We ran r2SCAN meta-GGA on Y2ScPt6Pd3 in No. 12 (-1.5% biaxial strain in the (010) plane) and found that its mean atomic volume is 16 A^3/atom.

We ran r2SCAN meta-GGA on MgZr3Pt2AgAl2 in Amm2 and found that its mean atomic volume is 18 A^3/atom.

When ordered CdCuSi0.5Ge0.5 in No. 187 is calculated with mBEEF, the mean atomic volume is 17 A^3/atom.

We ran DFT-LDA on Sr2IrCuC in No. 123 and found that its mean atomic volume is 21 A^3/atom.

When ordered ZnS0.5Te0.5 in No. 156 is calculated with Stillinger-Weber (force field), the mean atomic volume is 24 A^3/atom.

When Ba3BiO in Pm-3m is calculated with DFT-LDA, the mean atomic volume is 30 A^3/atom.

When wolframite-type GaTaO4 (-0.5% uniaxial strain along [100]) is calculated with r2SCAN meta-GGA, the mean atomic volume is 11 A^3/atom.

We ran DFT-LDA on BaCaTiSnO6 in F-43m and found that its mean atomic volume is 12 A^3/atom.

When Mg2ZrO4 in No. 12 is calculated with PBEsol+U, the mean atomic volume is 13 A^3/atom.

When Zr4PdAu in P4/mmm is calculated with PET-OMat-S (machine-learned potential), the mean atomic volume is 21 A^3/atom.

We ran DFT (PBEsol) on ordered Ge0.375Si0.625 in No. 160 and found that its mean atomic volume is 21 A^3/atom.

When Ir2BiSbP2 in P21 is calculated with DFT (PBEsol), the mean atomic volume is 19 A^3/atom.

We ran HSE06 hybrid DFT on BaIrGe in P4/nmm (-3% biaxial strain in the (001) plane) and found that its mean atomic volume is 28 A^3/atom.

We ran PET-OMAD-S (machine-learned potential) on CsHf2N3 in No. 164 and found that its mean atomic volume is 15 A^3/atom.

When Sc3Zr2TiCo6 in No. 65 (-2.4% biaxial strain in the (001) plane) is calculated with DFT (PBEsol), the mean atomic volume is 14 A^3/atom.

We ran DFT (PBEsol) on BeZnPb2P2As2 in No. 1 and found that its mean atomic volume is 23 A^3/atom.

We ran DFT (PBEsol) on MgCo3Al2 in No. 123 and found that its mean atomic volume is 12 A^3/atom.

When omega-phase Ti (+1.5% uniaxial strain along [0001]) is calculated with MEAM (force field), the mean atomic volume is 18 A^3/atom. Measurements on unstrained Ti (P63/mmc) find a volume of 17.66 Å³/atom (diffraction).

We ran PET-MAD-S 1.6 (machine-learned potential) on RaCd2Sb2 in No. 164 (at 4 GPa) and found that its mean atomic volume is 31 A^3/atom.

We ran SevenNet-0+D3(BJ) (machine-learned potential) on chalcopyrite CuBS2 and found that its mean atomic volume is 14 A^3/atom.

We ran r2SCAN+D3(BJ) on NbMoS3Se in No. 156 and found that its mean atomic volume is 19 A^3/atom.

We ran HSE06 hybrid DFT on ordered Ba0.5Sr0.5PbO3 in No. 121 and found that its mean atomic volume is 15 A^3/atom.

When HgBr2 in No. 36 is calculated with DFT-LDA (remark: doubtful: it relaxed to a cell whose proportions differ from the given one's by over 8%), the mean atomic volume is 28 A^3/atom. In experiments on HgBr2 (Cmc21), the volume is 32.73 Å³/atom (diffraction).

We ran r2SCAN+D3(BJ) on Sn3SeS5 in P3m1 (+0.75% biaxial strain in the (0001) plane) and found that its mean atomic volume is 24 A^3/atom.